{"compound": "In3Hg2CdSb3S3", "space_group": "Cm, #8", "method": "MACE-MPA-0 (machine-learned potential)", "volume per atom [Å3/atom]": 32.1}
{"compound": "NiPt4Co", "space_group": "P4/mmm, #123", "system": "+0.75% [100] uniaxial strain", "method": "HISS", "volume per atom [Å3/atom]": 14.3}
{"compound": "L21 InCu2Sc", "system": "+1% (001) biaxial strain", "method": "HSE06", "lowest zone-centre optic mode frequency (negative when imaginary) [cm^-1]": 114.9}
{"compound": "SrO2", "space_group": "Cmcm, #63", "system": "+2% (001) biaxial strain", "method": "r2SCAN", "volume per atom [Å3/atom]": 18.0, "lab value": "unstrained SrO2 (I4/mmm): volume 13.76 Å³/atom (diffraction)"}
{"compound": "Al5Ga2P4As3", "space_group": "R3m, #160", "system": "lattice parameters set to Ga2Al5P4Sb3 values", "method": "r2SCAN", "average nearest-neighbor distance [Å]": 2.479, "mean As-site bond distance (CN = 4) [Å]": 2.526}
{"compound": "MgPt2Al", "space_group": "I4/mmm", "method": "PBEsol", "room-temperature resistivity [μΩ·cm]": 4.2}
{"compound": "GaKO2", "space_group": "P6_3/mmc, #194", "method": "RPA@r2SCAN", "formation energy [eV per atom]": -1.95}
{"compound": "Ru2C", "space_group": "Pnnm, #58", "method": "r2SCAN", "D_calc [g/cc]": 10.46, "average nearest-neighbor distance [Å]": 2.057, "a-axis lattice constant [Å]": 4.755, "unit-cell parameter b [Å]": 4.936, "length of lattice vector c [Å]": 2.897, "mean Ru-site bond distance (CN = 3) [Å]": 2.061}
{"compound": "ordered Ge0.1Si0.9", "space_group": "R3m, #160", "method": "r2SCAN", "remark": "without LO-TO splitting", "highest Γ-point phonon frequency [cm^-1]": 512}
{"compound": "CrRbTeS", "space_group": "Cm, #8", "method": "PBEsol+SOC", "magnetic moment [μB/atom]": 0.75}
{"compound": "Cs2Li3H5", "space_group": "C2/m", "method": "r2SCAN+D4", "remark": "doubtful: it includes the strain energy of another functional's geometry", "formation energy [eV per atom]": -0.36}
{"compound": "YCu3P", "space_group": "P4mm", "method": "r2SCAN", "D_calc [g/cc]": 6.776, "average nearest-neighbor distance [Å]": 2.439, "a-axis lattice constant [Å]": 3.843, "length of lattice vector c [Å]": 5.152, "average first-shell bond length around the Cu site [Å]": 2.345}